Calculations on ordered Zr0.5Ti0.5S2 in P-3m1, no. 164 (+3% (0001) biaxial strain, out-of-plane dimension fixed) with SevenNet-0+D3(BJ) (machine-learned potential) yield a lowest optical phonon frequency at Γ (imaginary shown as negative) of 33.57 1/cm.
Calculations on Ge2N2O in Cmc21 with DFT-PBEsol yield an average volume per atom of 14 Å^3/atom. Experimentally, it has a volume of 13.68 Å³/atom (diffraction).
Calculations on WMoNi5Ir in Amm2 with PET-OMat-S (machine-learned potential) (remark: without LO-TO splitting) yield a maximum zone-center phonon frequency (no LO-TO splitting) of 255 1/cm.
With hybrid DFT (HSE06), we obtain for WZ AlAs a computed bandgap energy of 2.4 eV. Experimentally, AlAs (zinc blende, F-43m) has a band gap of 2.15 eV (300 K, indirect).
Calculations on Si4C3Ge in P3m1, no. 156 (at 4.5 GPa) with GFN1-xTB (tight binding) yield a density of states N(E) averaged over approximately EF ± 0.2 eV of 0.205 states/eV per atom.
Calculations on MgBaOS in Cmcm, no. 63 with MACE-MPA-0 (machine-learned potential) yield an isotropic shear modulus μ (Hill approximation) of 30.31 GPa, a Young's modulus E in the Hill approximation of 76.61 GPa, a Poisson's ratio (Voigt–Reuss–Hill average) of 0.264, an isotropic aggregate VP of 4.772 km/s, a shear sound speed (polycrystalline) of 2.702 km/s and a Debye temperature derived from elastic moduli of 324.4 K.
Calculations on GaAl2N3 in P3m1 with DFT-PBEsol yield a compression modulus of 198 GPa.
Calculations on the erbium iron carbide Er2Fe17C2 in C2/m, no. 12 with DFT-PBE yield an average volume per atom of 12 Å^3/atom.
Calculations on TaSiC2 in P3m1, no. 156 (P3m1-ordered, unlike-pair fraction 38%) with PET-OMat-S (machine-learned potential) yield a relative energy taking the P3m1 atomic ordering with 25% unlike-species pairs as zero of 40.62 meV atom⁻¹.
With HSEsol, we obtain for the lithium tantalum oxide LiTaO3 in P4/mbm, no. 127 a computed bandgap energy of 3.7 eV. In the lab, LiTaO3 (R3c) shows a band gap of 4.7 eV.
Calculations on Pb6SnSe7 in I4/mmm with DFT-PBE yield a compression modulus of 47 GPa.
Calculations on Al2In4B2Sb3As5 in P1, no. 1 with DFT (LDA) yield a computed bandgap energy of 0.0 eV.
With PET-OMAD-S+D3(BJ) (machine-learned potential), we obtain for MoWS2Se2 in P-6m2, no. 187 ((0001)-plane biaxial strain: -1.5%) an average volume per atom of 17 Å^3/atom.
With HSE06@PBE, we obtain for 8H-ZnS ((0001)-plane biaxial strain: +1.2%) a computed Eg^dir of 3.189 eV. As measured, unstrained ZnS (8H, P63mc) has a band gap of 3.83 eV.
Calculations on the Ta-Al compound Ta3Al5 in P4/mmm, no. 123 with PET-OMAD-S (machine-learned potential) yield a lowest optical phonon frequency at Γ (imaginary shown as negative) of 88.30 1/cm.
Calculations on Co3Ni2Si10 in Immm (-1% biaxial strain in the (100) plane) with DFT-PBE (remark: doubtful: the k-mesh, or the interpolation on it, may be too coarse) yield a density of states N(E) averaged over approximately EF ± 0.4 eV of 0.214 states/eV per atom.